Computed values

Within GGA-PBEsol, scandium titanium nitride (Sc2TiN3) (Immm, #71) is found to have a calculated band gap E_g of 0.0 eV.

Within anisotropic Eliashberg theory in r2SCAN, Zr2Nb12N (P4mm) (spin-orbit: if heavy) is found to have an anisotropic Eliashberg T_c (r2SCAN, with any spin-orbit correction) of 14.7 K.

Experimentally, PbTe (Fm-3m) has a band gap of 0.29 eV (powder, diffuse reflectance). Within HSE, PbTe (P63/mmc) is found to have a calculated band gap E_g of 0.8 eV.

potassium barium bismuth oxide (K4Ba3Bi7O21) (P4/mmm, #123) was studied in r2SCAN+rVV10, where its polarization contrast in reflectance at 555 nm equals 0 points.

Within r²SCAN, the (311) surface of intermetallic Sr4LaPt2 (C2/c, #15) is found to have a γ_surf of 0.5 J m⁻².

Within r²SCAN, the (22-1) surface of Ba2PbSc2S6 (C2/c) (remark: perhaps lowered by a distortion) is found to have a γ_surf of 0.6 J m⁻².

Within AMSET (on r2SCAN's bands), BaCaInSbO6 (P2_1, #4) (wavelength: 266, thickness: 1200, diameter: 40, bias: 3, gap: HSE06, bands: semilocal) is found to have an electron drift mobility in the photodiode of 66.3 cm2/V·s and a hole drift mobility in the photodiode of 2.7 cm2/V·s.

Measurements on Si3N4 (hexagonal) find a cohesive energy of 5.93 eV per atom (atomization energy from thermochemical data at 298 K). Measurements on Si3N4 (phase not stated) find a density of 3.1 g/cm³ (bulk). Within r²SCAN, Si3N4 (silicon nitride) (R3c, #161) is found to have a mass per unit volume of 3.24 g/cc, an energy relative to competing phases of 160 meV atom⁻¹ and an atomisation energy per atom of 5.86 eV per atom.